Formula & Space group & Case & Functional & Remark & Result & measured \\
\hline
Co & Fm-3m & (001) surface, 8.7 Å film & DFT-PBE & - & DOS near E$_{F}$ (about ±0.2 eV) 1.118 states/eV per atom; spin polarisation near the Fermi level -74.22 %; largest local magnetic moment (spin contribution) 1.852 μB & - \\
hexagonal La2O3 & P-3m1 & neutral La interstitial, 30-atom cell, O-rich & SevenNet-0 (machine-learned potential) & - & E$_{f}$ 12.65 eV & - \\
RuIrCo & Imm2, no. 44 & (100) slab, 5.4 Å film & DFT-PBE & - & mean nearest-neighbour distance 2.506 angstrom; film thickness (nucleus to nucleus) 3.729 angstrom; minimum nearest-neighbour distance 2.490 angstrom & - \\
ordered Hf$_{0.2}$Zr$_{0.8}$N & Immm, no. 71 & (010) slab, 4.5 Å film & DFT-PBEsol & doubtful & DOS near E$_{F}$ (about ±0.2 eV) 0.434 states/eV per atom & - \\
Hf3AlC & Cmcm & - & DFT (r2SCAN) & - & DOS near E$_{F}$ (about ±0.4 eV) 0.490 states/eV per atom; highest zone-center phonon frequency of the computed cell 586.4 cm^-1 & - \\
SnSSe & Imma & (110) surface, 10.6 Å film & HSE06@PBE & - & calculated electronic band gap 1.36 eV & SnSSe (alloy, P-3m1): band gap = 1.59 eV (nanostructure, diffuse reflectance) \\
YInO$_{3}$ & R3c, no. 161 & - & DFT-PBEsol & - & calculated maximum gap around the Fermi energy 2.643 eV; calculated E$_{gap}$ (HOMO-LUMO) 2.643 eV & YInO3 (P63cm): band gap = 3.8 eV (powder, diffuse reflectance edge) \\
ordered In$_{0.8}$Ga$_{0.2}$P & R3m, no. 160 & (11$\bar{2}$0) slab, 6.2 Å film & SevenNet-0+D3(BJ) (machine-learned potential) & - & surface formation energy 0.76 J/m² & - \\
AlBP$_{2}$ & P3m1, no. 156 & Ge$_\text{B}$ center (site 3 of 3), 1 in 9 & DFT (r2SCAN) & doubtful & total spin magnetic moment of the cell 0.126 μB; largest local magnetic moment (spin contribution) 0.019 μB & - \\
InAlS$_{3}$ & R32, no. 155 & - & DFT-PBEsol & - & atomic volume 19.5 Å³/atom & - \\
Sc$_{7}$Cl$_{10}$ & C2/m, no. 12 & - & AM05 & - & DOS near E$_{F}$ (about ±0.4 eV) 0.563 states/eV per atom & - \\
D019 Mg$_{3}$Sn & - & (0001) slab, 7.7 Å film & DFT-PBEsol & doubtful & DOS near E$_{F}$ (about ±0.2 eV) 0.601 states/eV per atom & - \\
IrPdSi2 & Pmn21 & (100) surface, 8.7 Å film & RPBE & - & DOS near E$_{F}$ (about ±0.2 eV) 0.415 states/eV per atom & - \\
AlB2-type DyGa$_{2}$ & - & - & DFT-PBE & - & total magnetic moment per atom 1.59 μB per atom & - \\
D022 TiAl$_{3}$ & - & (100) slab, 7.6 Å film & RPBE & doubtful: it includes the strain energy of another functional's geometry & surface formation energy 1.67 J/m² & - \\
Hf$_{2}$ZrCN$_{2}$ & P$\bar{3}$m1, no. 164 & (10$\bar{1}$0) slab, 8.4 Å film & DFT (r2SCAN) & doubtful: it includes the strain energy of another functional's geometry & surface formation energy 2.85 J/m² & - \\
Sc4AlInN6 & Cmmm & neutral N vacancy (site 1 of 4), 24-atom cell, from the pure elements & WC & doubtful: it includes the strain energy of another functional's geometry & E$_{f}$ 2.07 eV & - \\
CuSnO$_{2}$ & P4mm, no. 99 & - & MACE-MPA-0 (machine-learned potential) & doubtful: it includes the strain energy of another functional's geometry & ΔE$_{f}$ -0.95 eV/atom & - \\
ordered ZnS$_{0.4}$Se$_{0.2}$Te$_{0.4}$ & Imm2, no. 44 & - & DFT-PBE & - & lattice parameter a 4.116 angstrom; unit cell dimension b 4.117 angstrom; c lattice constant 28.70 angstrom; density 4.953 g cm⁻³; mean nearest-neighbour distance 2.490 angstrom; minimum nearest-neighbour distance 2.405 angstrom & - \\
GeSb & Fm-3m & - & DFT (LDA) & - & DOS near E$_{F}$ (about ±0.2 eV) 0.478 states/eV per atom; ⟨v$_{F}$⟩ 14.65 10⁵ m/s & - \\
cuprite Cu$_{2}$O & - & (111) slab, 7.3 Å film & DFT (r2SCAN) & - & surface formation energy 0.99 J/m² & - \\
InAl2N3 & Cm & - & DFT-PBE & - & atomic volume 12.2 Å³/atom & - \\
cubic MnZrF$_{6}$ & - & V$_\text{Mn}^{×}$ center, 32-atom cell & DFT (r2SCAN) & - & total spin magnetic moment of the cell 13 μB; largest local magnetic moment (spin contribution) 4.067 μB & - \\
Ga2SeS & Pmn21 & (100) surface, 9.3 Å film & DFT-PBEsol & - & valence band maximum below the vacuum level 5.30 eV & - \\
Ge$_{3}$N$_{4}$ & I$\bar{4}$3d, no. 220 & - & DFT-PBEsol & - & calculated maximum gap around the Fermi energy 1.618 eV; calculated E$_{gap}$ (HOMO-LUMO) 1.618 eV & - \\
Mn$_{2}$CdSi & P4/mmm, no. 123 & (110) slab, 3.9 Å film & DFT (LDA) & - & work function 4.44 eV & - \\
Ga$_{6}$P$_{5}$As & P3m1, no. 156 & - & DFT-PBEsol & - & lattice parameter a 3.870 angstrom; c lattice constant 18.96 angstrom & - \\
TaNb4N5 & P-6m2 & W substituting for Ta, 1 in 4 & DFT (r2SCAN) & - & DOS near E$_{F}$ (about ±0.4 eV) 0.074 states/eV per atom & - \\
3R-TaS$_{2}$ & - & 2D form, 1 layer & revPBE & - & work function 5.82 eV & TaS2 (P63/mmc): work function = 5.6 eV \\
BaGe$_{5}$ & Imma, no. 74 & (110) slab, 6.3 Å film & SevenNet-0 (machine-learned potential) & - & surface formation energy 0.30 J/m² & - \\
MgCdSSe & P3m1 & - & r2SCAN+D3(BJ)-ATM & - & second-order elastic constant C$_{44}$ 14.91 GPa; isotropic Poisson ratio (VRH) 0.361; polycrystalline longitudinal sound velocity 4.406 km/s; speed of sound (shear waves, polycrystal) 2.053 km/s; Debye temperature from elastic wave velocities 234.1 K & - \\
TiSiC$_{2}$ & P3m1, no. 156 & (11$\bar{2}$0) slab, 8.1 Å film & DFT-PBEsol & - & surface formation energy 2.08 J/m² & - \\